Calculated properties

Crystal & Space group & Case & Theory & Remark & Result & measured \\
\hline
AlGaMn2N & P4/mmm & - & MACE-MPA-0 (machine-learned potential) & - & mean atomic volume 11.2 Å³/atom & - \\
CsAs4N3O6 & P6/mmm & +5.4% shear strain between [1-100] and [11-20] & HSE06 & - & average electron effective mass 0.45 m0 & - \\
Au2BaS3SeSi & P1 & ordered, space group P1, 40% unlike pairs & HSE06 & - & theoretical density 5.910 g cm⁻³; ⟨d_NN⟩ 2.346 angstrom; a 6.516 angstrom; b lattice parameter 6.530 angstrom; c 10.31 angstrom & - \\
La4AgAuSn4 & Cm & - & PBEsol & - & average distance from the Sn site to its first coordination shell 2.855 angstrom & - \\
SrSnO3 & Imma & at 7.5 GPa & rigid-ion Morse (force field) & - & mean atomic volume 12.8 Å³/atom & SrSnO3 (Pnma) at ambient pressure: volume = 13.07 Å³/atom (diffraction) \\
Cu2NiTi & P4/nmm & - & RPA@r²SCAN & - & heat of formation -0.18 eV per atom & - \\
InLa2Te & Cmcm & - & r2SCAN & - & calculated bandgap energy 0.00 eV & - \\
La3Ni2S6 & I4/mmm & (001)-plane biaxial strain: -2.4% & r2SCAN & - & strain component in the direction normal to (001) 1.528 % & - \\
MoSi4Ta5 & P4/m & - & optPBE-vdW & - & calculated bandgap energy 0.00 eV & - \\
Ge2Pt2Zn & P-3m1 & at 4 gigapascals & HSE03 & - & density of states within about 0.2 eV of the Fermi energy 0.258 states/eV per atom & - \\
IF5 & Cmc21 & +3% biaxial strain in the (001) plane & rev-vdW-DF2 & - & calculated bandgap energy 4.20 eV & - \\
C8H8BrNO2 & P21 & at 2 gigapascals & r²SCAN+D3(BJ)-ATM & - & calculated smallest direct gap 2.762 eV & - \\
Br2CaPbSe2Tl2 & R3m & [0001]–[11-20] shear strain: +3.6% & r²SCAN+rVV10 & - & ⟨d_NN⟩ 3.009 angstrom; shortest Pb–neighbor distance in the first coordination shell 2.987 angstrom; largest Pb–ligand distance in the first coordination shell 3.154 angstrom & - \\
GeNi3Pt3Si5 & P4mm & - & PET-OMat-S (machine-learned potential) & - & heat of formation -0.43 eV per atom & - \\
Al5CuRh4 & P4/mmm & +2.4% biaxial strain parallel to (001), zero out-of-plane strain & SOGGA11 & - & energy relative to the unstrained structure 17.17 meV/atom; mean biaxial stress (tension positive) 8.432 GPa & - \\
stannite Cu2HgSe4Sn & - & (001)-plane biaxial strain: -1.2% & r2SCAN & - & strain component in the direction normal to (001) 1.603 % & - \\
GeLiLuNi & F-43m & - & PBEsol & - & lowest zone-center optical phonon frequency (negative if imaginary) 162.9 cm-1; birefringence Δn (n_e − n_o) 0.000 & - \\
O9Pb3RuTiZr & Amm2 & (100)-plane biaxial strain: +2.4% & r²SCAN+rVV10 & - & total magnetic moment per atom 0.13 μB per atom & - \\
Mo3Sb2V3 & R32 & - & SevenNet-l3i5 (machine-learned potential) & - & C44 57.28 GPa; Poisson's ratio (Voigt–Reuss–Hill average) 0.381; polycrystalline longitudinal sound velocity 5.316 km s⁻¹; polycrystalline transverse sound velocity 2.328 km s⁻¹; elastic-constant Debye temperature T_D 311.9 K & - \\
InGaSb2 & P4/mmm & +1% uniaxial strain along [110] & LDA & doubtful: the k-mesh, or the interpolation on it, may be too coarse & energy relative to the unstrained structure 0.922 meV/atom; uniaxial tensile stress (negative in compression) 1.056 GPa & - \\
elemental phosphorus (P) & R-3m & at 4 gigapascals & HSE06+D3 & - & calculated bandgap energy 1.57 eV & P (black phosphorus, Cmce) at ambient pressure: band gap = 0.36 eV (powder, microwave conductivity) \\
Sn3Se2Te4 & P-6m2 & on the lattice of Mo3Se2Te4 & HSE06 & - & density of states within about 0.2 eV of the Fermi energy 0.509 states/eV per atom & - \\
AsGa3In2P4 & Cm & - & MACE-MPA-0 (machine-learned potential) & - & mean atomic volume 23.6 Å³/atom & - \\
FePSb & Pmn21 & - & PBEsol+DMFT & - & largest long-lived d-shell local moment in the paramagnetic state 0.386 Bohr magnetons; max. instantaneous d moment 1.675 Bohr magnetons; mass enhancement factor 1.574 & - \\